RuCoPtSi$_6$ [Imm2, No. 44] ((100)-plane biaxial strain: -1%) was studied in PBE, where its lattice constant a equals 3.926 Å, its lattice constant b equals 5.866 Å, its lattice constant c equals 11.40 Å, its density equals 6.620 g/cm³, its mean distance to the nearest neighbour equals 2.352 Å and its shortest distance from Ru to its first shell of neighbours equals 2.432 Å. Within LDA, rock-salt AgF is found to have a mean Fermi velocity of 2.237 10⁵ m/s. Within TPSS, La2O2Se [P-3m1] (+2% uniaxial strain along [0001]) is found to have a theoretical band gap of 2.43 eV. Measurements on Ni (Fm-3m) find a transverse speed of sound of 3000 m/s, or 3 km/s (298 K) and a Debye temperature of 375 K (coarse-grained). Within PBE, hcp Ni [P63/mmc] is found to have a transverse speed of sound in a polycrystal of 2.949 km/s and an elastic Debye temperature of 443.4 K. A free-standing 2D crystal of ScGe$_2$SbS$_5$ was studied in PBEsol, where its electron effective mass equals 1.33 m_e. Within PBE, ScIn$_3$O$_6$ [R3, No. 146] is found to have a theoretical band gap of 2.06 eV. Y3In2Al2GaN8 [Cm] (+1.2% uniaxial strain along [100]) was studied in PBEsol, where its hole mass (harmonic mean over directions) equals 1.075 m_e, its energy relative to the unstrained cell equals 1.485 meV/atom and its uniaxial stress, positive in tension equals 3.280 GPa. Within PBE, Mo$_5$RuAl$_2$ [P$\bar{4}$m2, No. 115] ((110)-plane biaxial strain: +1.6%) (remark: doubtful) is found to have a density of states within about 0.2 eV of the Fermi level of 0.608 states/eV per atom. Within LDA, TiFePt$_2$Ni$_4$ [Pmmm, No. 47] is found to have a density of 12.68 g/cm³, a mean distance to the nearest neighbour of 2.543 Å, a lattice constant a of 3.599 Å, a lattice constant b of 3.643 Å, a lattice constant c of 7.280 Å and a mean distance from the Ti site to its 12 nearest neighbours of 2.580 Å. Within r2SCAN, ordered Zr$_{0.5}$Ti$_{0.5}$N [P4/mmm, No. 123] ((100)-plane biaxial strain: +2.25%) is found to have a density of states within about 0.2 eV of the Fermi level of 0.435 states/eV per atom, a mean Fermi velocity of 7.022 10⁵ m/s, an energy relative to the unstrained cell of 18.24 meV/atom and a mean in-plane stress, positive in tension of 11.48 GPa. When unstrained Be2C (Fm-3m) is measured, the refractive index is 2.635. antifluorite Be$_2$C (uniaxially strained by -1.5% along [110]) was studied in PBEsol, where its lowest optical phonon at the zone centre (negative if imaginary) equals 638.4 cm⁻¹, its mean electronic relative permittivity equals 6.982 and its long-wavelength refractive index (mean over directions) equals 2.642. O3-LiCoO₂ (+1% uniaxial strain along [0001]) was studied in vdW-DF-cx, where its energy relative to the unstrained cell equals 0.519 meV/atom and its uniaxial stress, positive in tension equals 2.070 GPa. hexagonal close-packed Zr was studied in PBE (remark: doubtful), where its mean distance to the nearest neighbour equals 3.187 Å and its mean distance from the Zr site to its 12 nearest neighbours equals 3.205 Å. Within PBEsol, a sheet of VMoSeTe3 (+2.4% biaxial strain in its plane) (remark: doubtful) is found to have a work function of 5.16 eV. KBS2 [R3m] was studied in PET-OMat-S (machine-learned potential), where its formation energy equals -0.23 eV/atom. Within r2SCAN, ordered Sr$_{0.5}$Ba$_{0.5}$TiO$_3$ [P4/mmm, No. 123] (remark: doubtful: it includes the strain energy of another functional's geometry) is found to have a formation energy of -3.43 eV/atom. GaAl2PAs2 [P3m1] (+1.5% uniaxial strain along [0001]) was studied in PBEsol+D3, where its volume equals 22.0 Å³/atom. Within PBE+U, Mg$_2$NiGaO$_5$ [Ima2, No. 46] is found to have a formation energy of -2.19 eV/atom. Within rev-vdW-DF2, ordered W$_{0.5}$Mo$_{0.5}$STe [P$\bar{6}$m2, No. 187] (uniaxially strained by -4.5% along [1$\bar{1}$00]) is found to have a theoretical band gap of 0.00 eV. ordered CuS$_{0.5}$Se$_{0.5}$ [P3m1, No. 156] was studied in PET-OMat-S (machine-learned potential) (remark: without LO-TO splitting), where its highest zone-center phonon equals 336 cm-1. Within HSE06, TiSnS$_3$Se [P3m1, No. 156] (remark: doubtful: the step to a band edge, which was taken from another method's bands, may not hold here) is found to have a theoretical band gap of 0.59 eV. Within PBEsol, YCr5Fe7 [Imm2] (+2% biaxial strain in the (001) plane) is found to have a longest distance from Cr to its first shell of neighbours of 2.651 Å and a strain normal to the (001) plane of -1.406 %. Within PBE, Sc$_2$Y$_3$GaN$_6$ [P4mm, No. 99] is found to have a density of 5.396 g/cm³, a mean distance to the nearest neighbour of 2.221 Å, a lattice constant a of 3.361 Å, a lattice constant c of 13.90 Å and a mean distance from the Y site to its 6 nearest neighbours of 2.387 Å. When Mn2Fe3 (alloy, Fm-3m) is measured, the bulk modulus is 123 GPa (293 K, ultrasonic pulse-echo overlap). Within MACE-MPA-0 (machine-learned potential), Mn2Fe3 [Fmmm] is found to have a bulk modulus of 102 GPa.